Al4As3Sb (Pmm2), -2.4% biaxial strain in the (100) plane; LAK; calculated energy gap 1.53 eV
FeMnNi (P3m1), +5.4% shear deformation between [0001] and [1-100]; vdW-DF-cx; calculated energy gap 0.00 eV
BaNb2O6Pb (P4/mmm); HSE06 hybrid DFT; calculated energy gap 0.00 eV
Mn2Se4Zn (Fd-3m), ε = +1.5% along [001], all other strain components zero; PW91; calculated energy gap 0.00 eV
I2Li4PbSe2 (P4/mmm), +1.2% axial strain in the [100] direction; DFT (PBE); calculated energy gap 0.80 eV
GeLi4O6Si (Cm), +1.2% axial strain in the [001] direction; vdW-DF2; calculated energy gap 3.61 eV
Be5Pd (F-43m); DFT (PBEsol); calculated energy gap 0.00 eV
BGa3Sb4 (P3m1); DFT-LDA; calculated energy gap 0.00 eV
Ba2NbO6Sn (P4/mmm); BLYP; calculated energy gap 0.00 eV
CuAu-ordered GaAlAs2 (P-4m2); HSE06@PBE; calculated energy gap 1.77 eV
GeN8Si2SnZn4 (P1), (001) in-plane biaxial strain of -3%, no out-of-plane cell relaxation; DFT (PBE); calculated energy gap 2.29 eV
wurtzite beryllium selenide; DFT (PBEsol); calculated energy gap 3.08 eV; vs experiment: BeSe (F-43m): band gap = 4.2 eV
alpha-CsPbI3 (Pm-3m); GW (G0W0 from PBE); calculated energy gap 2.06 eV
SSeZr, free-standing 2D crystal; DFT (PBEsol); calculated energy gap 0.85 eV
Ga4TeSeS2 (P3m1); PBEsol0; calculated energy gap 1.19 eV
CsCl (Pm-3m), -4.5% biaxial strain in the (110) plane; HSE06@PBE; calculated energy gap 6.28 eV; vs experiment: unstrained CsCl (Pm-3m): band gap = 8.3 eV
ferroelectric LiTaO3 (R3c); GW (G0W0 from PBEsol); calculated energy gap 5.51 eV; vs experiment: band gap = 4.6 eV
CrN3Sr3 (P63/m); DFT-LDA; calculated energy gap 0.00 eV
HfNiGe5 (P4/mmm); BLYP; calculated energy gap 0.00 eV
LuO7ScSi2 (C2), at 8 gigapascals; vdW-DF-cx; calculated energy gap 4.94 eV
B1 indium nitride; DFT (PBE) (remark: doubtful: so small a gap may close between the k-points); calculated energy gap 0.04 eV; vs experiment: InN (P63mc): band gap = 0.7 eV (approximate)
Mg2S3SeZn2 (P1), ordered, space group Cm, 58% unlike pairs; DFT (PBEsol); calculated energy gap 2.19 eV
Br2Cs4FH (Cmmm), (010)-plane biaxial strain: -1.2%; DFT (PBE); calculated energy gap 3.21 eV
Ga4SSe3, free-standing 2D crystal; HSE06@PBE; calculated energy gap 2.86 eV
barium cadmium tantalate (Ba3CdTa2O9) (P-3m1), (0001)-plane biaxial strain: +1.5%; HSE06@PBE; calculated energy gap 5.14 eV
WTiS2Te2, sheet; DFT-LDA; calculated energy gap 0.00 eV
S5Se3Sn4 (P3m1), (0001)-plane biaxial strain: +0.8%; PBEsol+D3(BJ); calculated energy gap 0.56 eV; vs experiment: unstrained SnS1.25Se0.75 (alloy, P-3m1): optical gap = 1.71 eV (300 K, piezoreflectance)
GeSiV (I4mm); DFT-LDA; calculated energy gap 0.00 eV
Cl4InLi (R-3m), at 6 gigapascals; GLLB-SC; calculated energy gap 4.11 eV
B31 nickel monosilicide, (010)-plane biaxial strain: -0.8%; DFT (PBE); calculated energy gap 0.00 eV; vs experiment: unstrained NiSi (Pnma): band gap = 0 eV (a metal, no gap)
YPtBi (F-43m); HSE03; calculated energy gap 0.00 eV
2H-indium arsenide; HSE06 hybrid DFT; calculated energy gap 0.47 eV; vs experiment: InAs (wurtzite, P63mc): band gap = 0.48 eV (nanostructure, 10 K, polarized photocurrent spectroscopy)